Compound, Symmetry, System, observed, Method, Remark, Result
Bi₂Co₃Mn₃, "P6̄m2, no. 187", -, -, r²SCAN, -, volumetric mass density 9.14 g/cm3; energy above the convex hull of competing phases 323 meV atom⁻¹; cohesive energy per atom 3.37 eV/atom; electronic density of states at the Fermi level N(E_F) 0.35 per eV per atom
BiSbP₂O₈, "Pm, no. 6", -, -, r2SCAN+rVV10, -, ΔE_f -2.10 eV/atom
RbGa3O5, R-3c, interstitial H, -, "derived from HSE06, and from a hydrogen-like model (on r2SCAN's band mass), and from the study of a defect (r2SCAN, against HSE06's band edges)", -, E_form(H⁺) at the H donor level 2.32 eV
ordered K₀.₅Li₀.₅S₂, "C2/c, no. 15", -, -, r²SCAN, -, volumetric mass density 1.90 g/cm3; energy above the convex hull of competing phases 68 meV atom⁻¹; cohesive energy per atom 3.10 eV/atom
FeCo₂N₃, "Imm2, no. 44", temperature: 1000, -, PET-OMat, -, "difference between the highest and lowest coefficients of linear thermal expansion along the lattice axes over 300–1000 K, from molecular dynamics with a universal machine-learning interatomic potential 8.6 ppm/°C"
Al₆Ga₃CdHg₃Pd₃Ir₈, "Pmm2, no. 25", -, -, r²SCAN, -, ΔE_f -0.70 eV/atom
TiNiF₈, "C2, no. 5", -, -, HSE06, -, calculated lowest direct bandgap 3.58 eV
MnSn2O5, P-1, (10-2) surface, -, r²SCAN, -, surface energy σ 1.13 J/m²
LaAlO3, Imma, (121) surface, -, r²SCAN, -, VBM depth below vacuum 6.43 eV
InNaTe₂, "R3̄m, no. 166", -, -, HSE06, -, calculated E_gap 0.53 eV
Ti₃CsO₆, "Immm, no. 71", -, -, r²SCAN, the magnetic order is undecided, max. atomic moment 0.25 μB; magnetic polarization J 0.08 T; abs(P(E_F)) 100 %; E(lowest non-FM order) − E(FM) 0.0 meV per magnetic atom
Be₂Co₃Si, "P3̄m1, no. 164", -, -, r²SCAN, -, V/N 9.1 Å³ per atom
HfMgGe₃O₉, "R3̄, no. 148", -, -, r²SCAN, -, bulk modulus 221 GPa
BeNiCoSi, "P2₁, no. 4", -, -, r²SCAN, -, elastic shear modulus 116 GPa; elastic modulus (E) 292 GPa
Ag2CdGeSeS3, Pc, -, -, r²SCAN, -, bulk modulus 55 GPa
HfBaGe₃O₉, "P6̄c2, no. 188", -, -, HSE06, -, calculated E_gap 5.50 eV
TaTi₄Te₄, "I4/m, no. 87", -, -, r²SCAN, -, max. atomic moment 1.17 μB; magnetic polarization J 0.00 T; E(lowest non-FM order) − E(FM) -46 meV per magnetic atom
Zn3Ga2N4, P63/mmc, -, -, r²SCAN, -, V/N 11.6 Å³ per atom
LiAgCdSiS4, I-4, (110) surface, -, r2SCAN+rVV10, -, surface energy σ 0.70 J/m²
Al₃Pt₂, "P3̄m1, no. 164", -, "formation enthalpy -475 kJ/mol, or -0.9846 eV/atom (quoted from the de Boer and Pretorius compilations)", r²SCAN, -, ΔE_f -1.08 eV/atom
ScLu₄Gd₃H₈O₈, "P4̄m2, no. 115", -, -, r²SCAN, -, ΔE_f -2.42 eV/atom
TiBa₄Te₂O₁₂, "R3̄m, no. 166", -, -, r²SCAN, -, calculated lowest direct bandgap 2.91 eV
HfLiRbS₃, "Cmcm, no. 63", -, -, r²SCAN, -, calculated E_gap 1.95 eV
SnLi₂I₄, "R3̄m, no. 166", -, -, r2SCAN+rVV10, -, magnetic moment 0.00 μB/atom